[r2SCAN+rVV10] AgZn2AlSe4 (I-4), temperature: 300: highest principal lattice thermal conductivity (LTC) at 300 K from an r2SCAN phonon BTE calculation = 2.80 W/m-K, Tr(κ_L)/3 of the isotopically pure material at 300 K (BTE, r2SCAN functional) = 2.72 W/m-K, r2SCAN BTE 4ph share of heat-carrying phonon scattering at T = 300 K = 22.4 %, thermal-conductivity-weighted median phonon mean free path at 300 K from r2SCAN BTE calculations = 72.3 nm, lattice thermal conductivity along the a axis at 300 K from the Boltzmann transport equation with r2SCAN = 2.80 W/m-K, κ_L along b at 300 K (r2SCAN, phonon BTE) = 2.80 W/m-K
[r2SCAN meta-GGA] lithium lanthanum manganese oxide LiLa3MnO7 (P21/m), (10-2) face: surface energy γ = 1.09 J m-2
[phonons alone in r2SCAN, at 300 K] intermetallic ScMg2Ni (I4/mmm): r2SCAN electron mean free path at 300 K = 6.6 nm
[r2SCAN meta-GGA] PtAu7 (Fm-3m), (211) surface: surface energy γ = 1.13 J m-2
[r2SCAN meta-GGA] Ti4CN2 (Cmcm): magnetic moment per atom = 0.00 μ_B/atom
[r2SCAN meta-GGA] chalcopyrite CuGaSe2 (I-42d): highest principal lattice thermal conductivity (LTC) at 300 K from an r2SCAN phonon BTE calculation = 8.83 W/m-K
[an optimally tuned hybrid (PBE-based, with a spin-orbit correction)] magnesium beryllium selenide MgBe2Se3 (Cc): calculated lowest direct band gap minus fundamental band gap from the optimally tuned hybrid = 0.44 eV
[r2SCAN meta-GGA] hafnium zirconium carbide HfZrC (Imma): volume per atom = 16.9 Å^3/atom
[r2SCAN, from the optical spectrum] BaZn2Sn2 (P4/nmm): ω_p,intra = 4.65 eV
[r2SCAN, for the best-conducting or the mean polarisation] TaPd (P4/nmm) (remark: above a zero of ε1 at 0.93 eV that is too damped to count): lowest plasmon energy for the most conductive or the average polarisation = 13.03 eV
[r2SCAN meta-GGA] ZrNiB4 (Cmmm): modulus of rigidity = 161 GPa, tensile modulus = 398 GPa
[r2SCAN+rVV10] Ga4Se3S (P63mc): bulk modulus = 33 GPa
[r2SCAN meta-GGA] magnesium palladium phosphide Mg2Pd6P (Immm), (013) face: surface energy γ = 1.34 J m-2
[Boltzmann equation in r2SCAN] GaSrAsO (P63mc): proportion of κ_L due to wave-like phonon tunnelling at 300 K (Boltzmann equation, r2SCAN) = 0.66 %, ratio of maximum to minimum directional lattice thermal conductivity at 300 K from the Boltzmann transport equation with the r2SCAN functional = 2.17, lattice thermal conductivity along the least conductive direction at 300 K (r2SCAN) = 4.92 W/m-K, r2SCAN BTE mode-averaged phonon linewidth normalized by frequency at 300 K = 0.91 %, average lattice thermal conductivity at 300 K from the Boltzmann transport equation with r2SCAN = 8.75 W/m-K
[HSE06 hybrid DFT] La3YO6 (R-3): calculated bandgap = 5.39 eV
[ensemble Monte Carlo (on r2SCAN's valleys corrected by HSE06, with an input set by hand)] MgGeAs2 (I-42d), bands: hse06, direction: fastest, kelvin: 600, field: 100, length: 50, height: 0.574 (remark: with an input chosen by hand): peak drift velocity v_p of electrons at 600 K = 1.053 10⁷ cm/s, field E at which electron v_d reaches 90% of v_max at 600 K = 9.1 kV/cm, threshold field E_th for peak electron velocity at 600 K = 13 kV/cm, relative decrease in electron velocity between the peak-velocity field and twice that field at 600 K = 35 %, drift velocity of electrons at 600 K in an electric field of 100 kV/cm = 0.28 10⁷ cm/s, average electron energy at 100 kV/cm and 600 K = 0.638 eV
[r2SCAN meta-GGA] bismuth copper manganese oxide BiCu3Mn4O12 (Im-3): ΔH_f = -1.56 eV per atom
[r2SCAN+U] BaSr3Mn4O12 (P-6m2): volume per atom = 12.0 Å^3/atom
[r2SCAN meta-GGA] intermetallic ScPtIn (P-62m), (30-32) face: surface energy γ = 1.27 J m-2
[r2SCAN, for the best-conducting or the mean polarisation] Re4As5S4 (F-43m): photon energy for an interband contribution of 1 to the imaginary permittivity (light polarized along the best-conducting direction or polarization-averaged) = 0.39 eV
[r2SCAN meta-GGA] gallium aluminum telluride Ga2AlTe3 (C2/m), (20-1) face: IP = 5.28 eV
[r2SCAN meta-GGA] RbHI2 (I4/mcm): bulk modulus = 10 GPa
[r2SCAN+rVV10] hafnium zinc antimonide Hf5ZnSb3 (P63/mcm): second-largest principal plasma energy ħω_p as a fraction of the largest = 0.87, total solar absorptance of a smooth, flat surface = 44 %, visible light transmittance of a film 10 nm thick = 23 %, plasmonic figure of merit −ε′/ε″ at 633 nm = 0.00, 633 nm reflectivity = 55 %, 633 nm reflectivity contrast between light polarizations = 7 points
[DFT (PBEsol)] PtSbTe (P213): magnetic moment per atom = 0.00 μ_B/atom
[DFT (PBEsol)] intermetallic Ba4Mg (I4/mmm): modulus of rigidity = 6 GPa, tensile modulus = 15 GPa
[r2SCAN+rVV10] barium tin bromide Ba3SnBr2 (Immm): ΔH_f = -1.64 eV per atom
[HSE06 hybrid DFT] lanthanum gold oxide LaAuO3 (C2/m): calculated minimum direct band gap = 3.65 eV, density ρ = 8.35 g/cc, E_compound − E_competing phases = 30 meV atom⁻¹
[r2SCAN+U, with HSE06's ε∞] BaNi2As2O8 (R-3): highest Γ-point phonon frequency including LO–TO splitting = 908 cm-1
[first-order quasi-harmonic phonons in HSE06 (with r2SCAN's k-mesh correction)] lutetium aluminum oxide LuAlO3 (Pnma): HSE06 volume at 300 K including vibrational effects = 10.05 Å^3/atom, degree of cancellation of the positive part of the thermal expansion by negative-γ phonon modes at 300 K with the HSE06 hybrid functional = 0.00 %
[r2SCAN meta-GGA] intermetallic MnNi4Zn3 (I4/mmm): maximum on-site magnetic moment = 3.70 Bohr magnetons, saturation magnetization = 0.60 T, unsigned degree of spin polarisation at E_F = 0.00 %, energy gain of the FM state over the most stable alternative spin configuration = 57 meV per magnetic atom
[G0W0 with spin-orbit coupling] barium strontium titanium oxide BaSr3Ti4O12 (P4/mmm): calculated bandgap = 3.56 eV; vs measured: Ba0.25Sr0.75TiO3 (alloy, Pm-3m): band gap 3.4 eV (film, UV-vis spectrophotometry)
[HSE06 with spin-orbit coupling where it matters, at 300 K] indium tin bromide InSnBr3 (R3c): electron density-of-states effective mass (HSE06) = 0.85 m_0